First-principles data

- KCdAs (P4/nmm): PBEsol calculated smallest direct gap 0.187 eV
- CsLuTi2O6 (Amm2), at 4.5 GPa: PBEsol calculated smallest direct gap 2.809 eV
- silicon(IV) oxide (SiO2) (Ima2), +1.6% biaxial strain in the (001) plane, other dimensions held: GLLB-SC calculated smallest direct gap 10.34 eV [observed: unstrained SiO2 (P42/mnm): optical gap = 8.75 eV (single crystal, 290 K, optical absorption threshold)]
- Al2PCl2Br (P2/m): PBE+D3(BJ) calculated smallest direct gap 1.924 eV
- ordered Ga0.75Al0.25As (Pmm2), on the lattice of Ga3AlP4: HSE06@PBE calculated smallest direct gap 1.849 eV [observed: Ga0.75Al0.25As (alloy, F-43m): band gap = 1.81 eV (film, 300 K, direct, reflectivity)]
- ordered MgS0.5Se0.5 (R3m): PBEsol calculated smallest direct gap 2.601 eV
- Ta3SbN4O4 (Cm): HSE06@PBE calculated smallest direct gap 3.733 eV
- hexagonal La2O3 (P-3m1): PBE calculated smallest direct gap 3.972 eV [observed: La2O3 (C-form, Ia-3): optical gap = 5.6 eV (film, onset of strong absorption, UV absorption edge)]
- Li5AgCl6 (P-3m1): PBE calculated smallest direct gap 3.551 eV
- InGa2Sb3 (P3m1): r²SCAN (remark: doubtful: the gap is so narrow that the bands may be crossed or inverted) calculated smallest direct gap 0.034 eV
- antifluorite potassium chlorostannate: LDA calculated smallest direct gap 2.116 eV
- Ge2Si (P3m1): HSE06@PBE calculated smallest direct gap 1.367 eV